Ga$_{6}$InP$_{7}$ in R3m / HSE06 / computed band gap: 1.99 eV
Ag3NO3Se in R3c, +0.5% uniaxial strain along [1-100] / HSE06 / computed band gap: 1.83 eV
ZrSrO$_{3}$ in Cmcm / HSE06 / computed band gap: 5.10 eV
ordered Ba$_{0.5}$Sr$_{0.5}$O$_{2}$ in C2/m, external pressure of 12 GPa / GW (G0W0 from HSE06) / computed band gap: 5.05 eV
stannite SnHgCu$_{2}$S$_{4}$, under uniaxial strain of -4.5% in the [100] direction, other dimensions fixed / HSE06 / computed band gap: 0.86 eV [observed: unstrained SnHgCu2S4 (I-42m): optical gap 0.9 eV (at an unstated temperature)]
As$_{2}$TeO$_{6}$ in Cmce / revM11 / computed band gap: 7.09 eV
K2CdH4 in I4/mmm / GW (G0W0 from PBEsol) / computed band gap: 2.36 eV
GeSiO4 in I41md, -3% biaxial strain in the (001) plane / r2SCAN / computed band gap: 4.44 eV
ordered YSc$_{0.5}$Ga$_{0.5}$N$_{2}$ in Pmm2 / r2SCAN / computed band gap: 1.00 eV
HfTe$_{3}$ in Cmcm / r2SCAN+D3(BJ) / computed band gap: 0.00 eV
Sn$_{2}$GeZnO$_{4}$ in Pm / HSE06 / computed band gap: 0.85 eV
ordered Mg$_{0.5}$Zn$_{0.5}$Se in Pmc2$_{1}$ / HSE06 / computed band gap: 2.95 eV